Within PET-OMat-S (machine-learned potential), Hg2Zn3TeS2Se2 (Pm) is found to have an average volume per atom of 26 Å3/atom.

L12 Ni3Mn was studied in DFT (PBEsol), where its average volume per atom equals 11 Å3/atom. As measured, Ni3Mn (Pm-3m) has a volume of 11.60 Å³/atom (diffraction).

Within DFT (LDA), CdZn5O6 (P3m1) is found to have an average volume per atom of 12 Å3/atom.

Within DFT (PBEsol), B2NAs (Cm) is found to have an average volume per atom of 9 Å3/atom.

Within DFT (PBEsol), Zn4Se3O (P-43m) is found to have an average volume per atom of 19 Å3/atom.

Al8Co3 (C2/m) was studied in PET-OMat-S (machine-learned potential), where its average volume per atom equals 13 Å3/atom.

rhombohedral Sb (R-3m) was studied in DFT (LDA), where its average volume per atom equals 30 Å3/atom. In experiments on it, the volume is 30.21 Å³/atom (299 K, diffraction).

Within DFT (r2SCAN), TiZrBa2O6 (Fm-3m) is found to have an average volume per atom of 14 Å3/atom.